Calculated properties

| Formula | Space group | Case | observed | Theory | Remark | Result |
|---|---|---|---|---|---|---|
| Cr3C2 | Cmcm | +3% biaxial strain in the (001) plane, other dimensions held | unstrained Cr3C2 (Pnma): band gap 0 eV (metallic, no gap) | HSE12 | - | theoretical band gap 0.00 eV |
| VAg₆In | P4/mmm, tetragonal | - | - | MACE-MPA-0 (machine-learned potential) | not the ground state | K0 72 GPa |
| BeZn₃S₄ | P-43m, cubic | - | - | r2SCAN meta-GGA | - | mh* (harmonic average over directions) 0.478 m₀ |
| K₂CuAuI₆ | I4/mmm, tetragonal | - | - | HSE06 hybrid DFT | - | cell volume per atom 40.8 Å^3/atom |
| C₄H₅N₃O₂ | P1, triclinic | - | volume 9.69 Å³/atom (105 K, diffraction) | HSE06+D3 | - | cell volume per atom 9.6 Å^3/atom |
| Ir₅Co | C2/m, monoclinic | spins 120° spiral | - | BLYP | - | magnetic moment per atom 0.00 μB/atom |
| Mn₅Pd | Pmmm, orthorhombic | - | - | SevenNet-l3i5 (machine-learned potential) | - | lowest zone-center optical phonon frequency (negative if imaginary) -101.8 cm-1 |
| strontium oxide | P6₃/mmc, hexagonal | - | SrO (NaCl type, Fm-3m): smallest direct gap 5.79 eV (single crystal, 2 K, direct gap at X point) | N12 | - | theoretical minimum direct energy gap 2.755 eV |